At the PET-OMat-S+D3(BJ) (machine-learned potential) level, β-MgCl2 shows an incompressibility of 24 GPa. According to SevenNet-0 (machine-learned potential), HfGe2SiO8 (Pm, No. 6) has an average volume per atom of 10.0 A^3/atom. According to PET-MAD-S 1.6 (machine-learned potential), Ga2AlN3 (Cm) (+3% uniaxial strain along [100], other dimensions held) has a strain-induced change in total energy of 10.89 meV per atom and a uniaxial tensile stress (negative in compression) of 10.16 GPa. At the PBEsol+U level, Ni4TiGeO8 (F-43m) (remark: not the ground state) shows a total magnetic moment per atom of 0.57 μB/atom. At the MACE-MPA-0+D3(BJ) (machine-learned potential) level, Ga2Zn2CdO6 (R3m, No. 160) (remark: without LO-TO splitting) shows a highest Γ-point phonon frequency of 599 cm-1. At the PBE level, Al5PSb4 (R3m, No. 160) shows a density of 3.837 g/cc, an average distance from each atom to its closest neighbor of 2.598 angstrom, a cell length a of 4.305 angstrom, a lattice parameter c of 52.81 angstrom and a ⟨d_NN⟩ (Al site, 4-fold coordination) of 2.640 angstrom. At the PBE level, L10 NiFe (P4/mmm, No. 123) shows an average volume per atom of 11.4 A^3/atom. In experiments on it, the volume is 11.49 Å³/atom (diffraction). At the PBEsol level, GeSiO4 (Cmmm) (-0.75% uniaxial strain along [100]) shows a maximum distance from Si to its first-shell neighbors of 1.803 angstrom and a mean transverse normal strain of 0.101 %. According to PBEsol, MgCu2-type V2Zr (+1% biaxial strain in the (110) plane) has an average volume per atom of 16.0 A^3/atom. Measurements on unstrained V2Zr (Fd-3m) find a volume of 17.23 Å³/atom (diffraction). According to LDA, CoOsSb4 (P2/m, No. 10) (+2% biaxial strain in the (001) plane, other dimensions held) has a strain-induced change in total energy of 15.21 meV per atom and an average of the two in-plane principal stresses (tension taken as positive) of 5.759 GPa. At the HSE06 level, Sn3Si5 (Cmm2, No. 35) (+2% uniaxial strain along [100]) shows a computed minimum direct energy gap of 0.413 eV. According to PBE, Li3Te4TaO12 (P1, No. 1) (-2.25% biaxial strain in the (001) plane) has a maximum distance from Li to its first-shell neighbors of 2.074 angstrom and a strain component in the direction normal to (001) of 1.526 %. According to PBE, karelianite (V2O3) (-1.5% uniaxial strain along [0001]) has a total magnetic moment per atom of 0.45 μB/atom. At the GLLB-SC level, a 2D sheet of PdTe2 (-2% biaxial strain in its plane) shows a directionally averaged hole effective mass (harmonic mean) of 0.287 m_e. According to LDA, Al3GaO6 (R3, No. 146) (+1.5% biaxial strain in the (0001) plane, other dimensions held) (remark: without LO-TO splitting) has a highest Γ-point phonon frequency of 706 cm-1. At the PBE level, TiSiO4 (I4_1md, No. 109) (+1.5% biaxial strain in the (100) plane) shows a directionally averaged hole effective mass (harmonic mean) of 1.643 m_e, a strain-induced change in total energy of 7.344 meV per atom and an average of the two in-plane principal stresses (tension taken as positive) of 8.265 GPa.